Mo2NbRu2Cu (P4mm) by BEEF-vdW -> formation energy 0.09 eV/atom
NaHClF (Pmn21) by DFT (r2SCAN) -> formation energy -1.85 eV/atom
InClBr2 (P1) by SOGGA11 (remark: doubtful: it includes the strain energy of another functional's geometry) -> formation energy -0.81 eV/atom
NiCdGa (Amm2) by r2SCAN+rVV10 -> formation energy -0.12 eV/atom
K4Na4SOSe2 (I4mm) by DFT (LDA) (remark: doubtful: it includes the strain energy of another functional's geometry) -> formation energy -1.14 eV/atom
Na2CuSiS2Se2 (Fmm2) by r2SCAN-L (remark: doubtful: it includes the strain energy of another functional's geometry) -> formation energy -0.73 eV/atom
V10CoNi (C2/m) by MACE-MPA-0 (machine-learned potential) -> formation energy -0.08 eV/atom
HfZrMg10 (C2/m) by optB86b-vdW -> formation energy 0.08 eV/atom
Sr4Se2BrCl3 (Cm) by PET-MAD-S 1.6 (machine-learned potential) -> formation energy -2.60 eV/atom
Mg4Sb2O (I4/mmm) by hybrid DFT (HSE06) -> formation energy -1.06 eV/atom
NaTaN2 (I-42d) by DFT-PBEsol -> formation energy -0.99 eV/atom
Na2CaSnCl6 (R3) by hybrid DFT (HSE06) -> formation energy -1.85 eV/atom
cubic Laves phase TaCo2 by mBEEF -> formation energy -0.15 eV/atom
YLiS2 (P2/m) by PET-OMAD-S (machine-learned potential) -> formation energy -1.88 eV/atom
CaGa2Sb2O7 (R32) by DFT (r2SCAN) -> formation energy -1.99 eV/atom
Sn3As4 (I-43d) by DFT-PBEsol -> formation energy 0.13 eV/atom
Cd4Zn2Se2Te3S (P1) by PET-MAD-S 1.6 (machine-learned potential) -> formation energy -0.69 eV/atom
CsRbLiGaH6 (P3m1) by DFT (r2SCAN) -> formation energy -0.25 eV/atom
Hg5S2Se2Te (R3m) by AM05 (remark: doubtful: it includes the strain energy of another functional's geometry) -> formation energy -0.16 eV/atom
Na4Li2PSb (Amm2) by MS1 (remark: doubtful: it includes the strain energy of another functional's geometry) -> formation energy -0.46 eV/atom
SnGe2Si2C (P1) by DFT-PBEsol -> formation energy 0.22 eV/atom
Al4Ga4P3As4Sb (Pm) by PET-OMat-S+D3(BJ) (machine-learned potential) -> formation energy -0.34 eV/atom
BaIn2Se4 (I422) by rev-vdW-DF2 (remark: doubtful: it includes the strain energy of another functional's geometry) -> formation energy -1.00 eV/atom
Na2CdBr4 (Cmmm) by DFT (r2SCAN) -> formation energy -1.59 eV/atom
vanadium aluminum carbide MAX phase (P63/mmc) by r2SCAN+rVV10 -> formation energy -0.62 eV/atom; vs experiment: formation enthalpy -188 kJ/mol, or -0.488 eV per atom (give or take 0.037, at 298 K, from a reaction's equilibrium temperature)
Sc4Zn3Mg (R-3m) by BLYP (remark: doubtful: it includes the strain energy of another functional's geometry) -> formation energy -0.29 eV/atom
CaRuSi2 (P4/mmm) by WC -> formation energy -0.45 eV/atom
Pd2GeSi (P4mm) by RPA@r2SCAN (remark: doubtful: it includes the strain energy of another functional's geometry) -> formation energy -0.39 eV/atom
SrAlLaIn (P4mm) by PET-MAD-S 1.6 (machine-learned potential) -> formation energy -0.41 eV/atom
GaBrI2 (C2/m) by DFT (LDA) -> formation energy -0.91 eV/atom
Cu10InSn (C2/m) by DFT (r2SCAN) -> formation energy 0.03 eV/atom
Zn2CdTeO6 (R3) by SevenNet-l3i5+D3(BJ) (machine-learned potential) -> formation energy -1.27 eV/atom